DFT results

We ran PET-MAD-S 1.6+D3(BJ) (machine-learned potential) on triclinic IAtCl<sub>2</sub> (P-1) and found that its formation enthalpy is -0.37 eV atom⁻¹. We ran optB88-vdW on orthorhombic Zr<sub>2</sub>NbCo<sub>2</sub> (Immm) and found that its formation enthalpy is -0.30 eV atom⁻¹. We ran r²SCAN+D3(BJ) on orthorhombic YSeCl (Pmmn) and found that its formation enthalpy is -2.42 eV atom⁻¹. When Sc2Co2Al (Immm) is calculated with PET-OMat-S (machine-learned potential), the formation enthalpy is -0.48 eV atom⁻¹. In experiments on CuS (covellite, P63/mmc), the formation enthalpy is -0.275 eV/atom (298.15 K). When cubic CuS (copper(II) sulfide) (F-43m) is calculated with DFT-PBEsol, the formation enthalpy is -0.23 eV atom⁻¹. We ran SevenNet-0 (machine-learned potential) on cubic Y<sub>2</sub>Zr<sub>2</sub>S<sub>7</sub> (Fd-3m) and found that its formation enthalpy is -1.67 eV atom⁻¹. When tetragonal Hg<sub>5</sub>Sn<sub>3</sub> (P4/mmm) is calculated with DFT-r2SCAN, the formation enthalpy is 0.16 eV atom⁻¹. We ran DFT-HSE06 on tetragonal VFe<sub>2</sub>Al (P4/mmm) and found that its formation enthalpy is 0.08 eV atom⁻¹. When Pt2B (P63/mmc) is calculated with MACE-MPA-0 (machine-learned potential), the formation enthalpy is -0.20 eV atom⁻¹. Measurements on RuGa2 (Fddd) find a formation enthalpy of -123 kJ/mol (powder, high-temperature direct synthesis calorimetry). We ran r²SCAN-L on tetragonal RuGa<sub>2</sub> (P4/mmm) and found that its formation enthalpy is -0.31 eV atom⁻¹. When rhombohedral Cd<sub>6</sub>ZnTe<sub>7</sub> (R3m) is calculated with vdW-DF2 (remark: doubtful: it includes the strain energy of another functional's geometry), the formation enthalpy is -0.41 eV atom⁻¹. We ran BEEF-vdW on monoclinic MoPt<sub>2</sub>Se<sub>5</sub>Te (Cm) (remark: doubtful: it includes the strain energy of another functional's geometry) and found that its formation enthalpy is -0.25 eV atom⁻¹. We ran r²SCAN+rVV10 on cubic La<sub>2</sub>AgHg (Fm-3m) and found that its formation enthalpy is -0.43 eV atom⁻¹. We ran PET-MAD-S 1.6 (machine-learned potential) on tetragonal SnPb<sub>2</sub>Si<sub>13</sub> (P-42m) and found that its formation enthalpy is 0.20 eV atom⁻¹. When hexagonal Ti<sub>3</sub>Ni<sub>2</sub>Ga<sub>3</sub> (P-62m) is calculated with rev-vdW-DF2 (remark: doubtful: it includes the strain energy of another functional's geometry), the formation enthalpy is -0.50 eV atom⁻¹. We ran DFT-PBEsol on tetragonal Ti<sub>2</sub>Ru<sub>2</sub>CoCuAl<sub>2</sub> (P-4m2) and found that its formation enthalpy is -0.60 eV atom⁻¹. When C25H23NSe (C2) is calculated with rVV10, the formation enthalpy is -0.08 eV atom⁻¹. When rhombohedral Co<sub>4</sub>CuAl<sub>3</sub> (R-3m) is calculated with SevenNet-l3i5 (machine-learned potential), the formation enthalpy is -0.43 eV atom⁻¹. We ran DFT (LDA) on monoclinic LiCaFeO<sub>3</sub> (C2) (remark: doubtful: it includes the strain energy of another functional's geometry) and found that its formation enthalpy is -2.34 eV atom⁻¹. We ran DFT-PBEsol on Cs2HAuCl6 (I4/mmm) and found that its formation enthalpy is -1.16 eV atom⁻¹. When orthorhombic LaMnRuP<sub>2</sub> (F222) is calculated with SOGGA (remark: doubtful: it includes the strain energy of another functional's geometry), the formation enthalpy is -1.07 eV atom⁻¹. We ran SevenNet-0 (machine-learned potential) on monoclinic Zr<sub>5</sub>VC<sub>6</sub> (C2/m) and found that its formation enthalpy is -0.71 eV atom⁻¹. When tetragonal Sc<sub>2</sub>GeTe<sub>4</sub> (I-4m2) is calculated with rSCAN (remark: doubtful: it includes the strain energy of another functional's geometry), the formation enthalpy is -0.93 eV atom⁻¹. We ran DFT-HSE06 on NaCaCoH6 (F-43m) and found that its formation enthalpy is -0.47 eV atom⁻¹.